Calculated properties

We ran DFT-PBEsol on a sheet of Pt2SSe3 and found that its calculated direct gap Eg,dir is 1.548 eV.

When K2SI3Br3 in Fmm2, no. 42 is calculated with DFT-PBEsol, the calculated direct gap Eg,dir is 0.827 eV.

We ran DFT-PBEsol on BeCd5S6 in P3m1, no. 156 and found that its calculated direct gap Eg,dir is 1.230 eV.

We ran DD-PBE0 on MgSnN2O8 in C2/m, no. 12 and found that its calculated direct gap Eg,dir is 5.171 eV.

When C3H7PO2 in P-1, no. 2 (4 GPa) is calculated with DD-PBE0, the calculated direct gap Eg,dir is 6.719 eV.

When Cs3H2F in I4/mmm, no. 139 is calculated with DFT-r2SCAN, the calculated direct gap Eg,dir is 2.998 eV.

When HgSe in Pnma, no. 62 is calculated with HSE06+D3, the calculated direct gap Eg,dir is 2.330 eV and the directional harmonic mean hole mass ⟨1/mh*⟩⁻¹ is 0.650 m₀. Measurements on HgSe (F-43m) find a band gap of 0.0 eV (zero-gap material). Measurements on HgSe (zinc blende, F-43m) find a hole mass of 0.78 m_e.

We ran TASK on In4Ga3AlSb8 in P-4m2 and found that its calculated direct gap Eg,dir is 0.546 eV.

We ran evGW@r2SCAN on PbTi4O9 in C2 and found that its calculated direct gap Eg,dir is 5.796 eV.

We ran DFT-HSE06 on Li2SiS2Se in Imm2, no. 44 and found that its calculated direct gap Eg,dir is 3.038 eV.

When LiAlSnPbO6 in R3, no. 146 is calculated with DFT-PBEsol, the calculated direct gap Eg,dir is 1.364 eV.

When SnCd3STe3 in P3m1, no. 156 (under biaxial strain of -1.6% in the (11-20) plane) is calculated with DFT-r2SCAN (remark: doubtful: the gap is so narrow that the bands may be crossed or inverted), the calculated direct gap Eg,dir is 1.551 eV.

When PbCd4S3Se2 in Imm2, no. 44 is calculated with DFT (LDA), the calculated direct gap Eg,dir is 0.843 eV.

When Mo2W2S5Te3 in P3m1, no. 156 is calculated with HISS, the calculated direct gap Eg,dir is 0.860 eV.

When SnBr2 in Pnma, no. 62 (uniaxial strain ∥ [001]: +3%) is calculated with DD-r2SCANH, the calculated direct gap Eg,dir is 3.565 eV. In experiments on unstrained SnBr2 (Pnma), the band gap is 3.4 eV (powder, 300 K, diffuse reflectance).

When YTa7O19 in P-6c2 (+0.5% biaxial strain in the (0001) plane) is calculated with CAM-B3LYP, the calculated direct gap Eg,dir is 7.920 eV.